At the revTPSS level, trilithium antimonide [Fm-3m] (-0.5% uniaxial strain along [111]) shows a calculated band gap of 0.82 eV. As measured, unstrained Li3Sb (β, Fm-3m) has a band gap of 1.25 eV.
At the vdW-DF-cx level, layered lithium niobite (at 16 GPa) shows an atomic volume of 8.8 Å³ per atom. In the lab, LiNbO2 (P63/mmc) at ambient pressure shows a volume of 9.66 Å³/atom (diffraction).
According to GGA-PBE, shandite-type Ni3Sn2S2 has a calculated band gap of 0.00 eV. Experimentally, it has a band gap of 0 eV (metallic, no gap).
At the GGA-PBEsol level, GeS2 [I-42d] (on the lattice of GeSe2) shows an average electron effective mass of 0.55 m_e.
According to r²SCAN, TaWSi [P3m1] has a (ρλ)_ab of 11.20 10⁻¹⁶ Ω m² and a ρλ along the c-axis of 9.405 10⁻¹⁶ Ω m².
According to GGA-PBE, ordered Hg0.5Zn0.5Se0.5Te0.5 [Pmm2] has a calculated band gap of 0.00 eV.
At the PBE0@PBE level, zinc monoxide [F-43m] (+2% biaxial strain in the (001) plane) shows a calculated direct band gap of 3.080 eV. In experiments on unstrained ZnO (zinc blende, F-43m), the band gap is 3.27 eV.
At the GGA-PBE level, zinc telluride (-1.5% biaxial strain in the (110) plane, other dimensions held) shows a hole effective mass (harmonic mean over directions) of 0.201 m_e. As measured, unstrained ZnTe (zincblende, F-43m) has a hole mass of 0.65 m_e.